{"compound": "CaLaPd2Pb2", "space_group": "P-3m1", "method": "DFT-HSE06", "volume per atom [Å3/atom]": 24.4}
{"compound": "rhombohedral Au3InSnBi", "space_group": "R3, No. 146", "method": "PET-OMAD-S (machine-learned potential)", "lowest optical-branch frequency at the BZ center (negative for an imaginary mode) [cm⁻¹]": 31.94}
{"compound": "orthorhombic CaCoIn", "space_group": "Pnma, No. 62", "system": "0.5 GPa", "method": "DFT-r2SCAN", "mean density of states in a window of roughly ±0.4 eV centred on EF [states/eV per atom]": 0.976}
{"compound": "trigonal Fe2Pt7", "space_group": "P-31m, No. 162", "method": "DFT-r2SCAN", "mean density of states in a window of roughly ±0.2 eV centred on EF [states/eV per atom]": 0.595, "spin polarization around the Fermi energy [%]": -23.12, "maximum spin magnetic moment on a single atom [Bohr magnetons]": 3.498}
{"compound": "spinel CdAl2O4", "system": "4 GPa", "method": "DFT-HSE06", "theoretical direct band gap [eV]": 4.614, "hole conductivity effective mass (directional harmonic mean) [m_e]": 0.798}
{"compound": "tetragonal USn", "space_group": "P4/mmm, No. 123", "method": "PET-OMat-S (machine-learned potential)", "remark": "doubtful: it relaxed to a cell whose proportions differ from the given one's by over 8%", "C11 [GPa]": 46.29, "C12 [GPa]": 59.44, "C13 [GPa]": 62.20, "C33 [GPa]": 88.34, "C44 [GPa]": 48.44}
{"compound": "orthorhombic ordered Ba0.5Sr0.5GaF5", "space_group": "Imm2, No. 44", "method": "DFT-HSE06", "theoretical direct band gap [eV]": 7.529}
{"compound": "Ag3PS4", "space_group": "P-43m", "measured": "Ag3PS4 (Pmn21): band gap 2.43 eV (powder, diffuse reflectance)", "method": "DFT (LDA)", "theoretical band gap [eV]": 0.00}
{"compound": "cubic TiMo3", "space_group": "Fm-3m, No. 225", "system": "+3% (111) biaxial strain, out-of-plane dimension fixed", "method": "MACE-MPA-0 (machine-learned potential)", "elastic strain energy [meV atom⁻¹]": 40.33, "mean in-plane stress σ∥ (positive = tensile) [GPa]": 12.84}
{"compound": "CdZnS2", "space_group": "P3m1", "system": "+1% biaxial strain in the (0001) plane", "method": "DFT (LDA)", "me* [m_e]": 0.15}
{"compound": "tetragonal Ag2FeCuP2O8", "space_group": "P-4, No. 81", "system": "+3% [001] uniaxial strain", "method": "PBEsol+DMFT", "largest lasting magnetic moment of any d shell in the paramagnetic regime [Bohr magnetons]": 3.826, "largest instantaneous d-shell magnetic moment [Bohr magnetons]": 3.850}
{"compound": "orthorhombic Mo3Rh4Co", "space_group": "Cmm2, No. 35", "method": "DFT-HSE06", "mean density of states in a window of roughly ±0.2 eV centred on EF [states/eV per atom]": 0.770}
{"compound": "monoclinic RbK2Ag3C6", "space_group": "C2/m, No. 12", "method": "HSE12", "theoretical direct band gap [eV]": 4.060}
{"compound": "monoclinic C16H10HgN4S4", "space_group": "C2, No. 5", "system": "-2.4% equibiaxial strain in (001)", "measured": "unstrained C16H10HgN4S4 (C2): volume 12.51 Å³/atom (105 K, diffraction)", "method": "PET-OMAD-S+D3(BJ) (machine-learned potential)", "volume per atom [Å3/atom]": 11.1}
{"compound": "orthorhombic MoRu5", "space_group": "Cmmm, No. 65", "method": "DFT-r2SCAN", "volume per atom [Å3/atom]": 13.9}
{"compound": "MgZnW2O8", "space_group": "P2", "method": "CHGNet 0.3.0 (machine-learned potential)", "compression modulus [GPa]": 111}